Simulation summary

monoclinic InAlGa4N4SbP [Cm, no. 8] | PET-OMat-S (machine-learned potential) | volume per atom 15.8 Å^3/atom
monoclinic LaBrI2 [P2_1/m, no. 11] | PET-OMat-S (machine-learned potential) | volume per atom 37.8 Å^3/atom
33R-SiC | MEAM (force field) | volume per atom 10.4 Å^3/atom; vs experimental value: SiC (P3m1): volume = 10.34 Å³/atom (diffraction)
cubic AlAuZr [F-43m, no. 216] | PET-OMat-S (machine-learned potential) | volume per atom 21.1 Å^3/atom
orthorhombic PtPd5Ta4 [Cmmm, no. 65] | DFT (PBEsol) | volume per atom 15.6 Å^3/atom
trigonal Mo2ZrSe8 [P-3m1, no. 164] | rVV10 | volume per atom 29.2 Å^3/atom
zeta′-SnAu5 | HSE06 hybrid DFT | volume per atom 18.4 Å^3/atom; vs experimental value: volume = 17.88 Å³/atom (diffraction)
orthorhombic Al3CuNi2 [Cmmm, no. 65], pressure: 5 GPa | PET-OMat-S (machine-learned potential) | volume per atom 12.0 Å^3/atom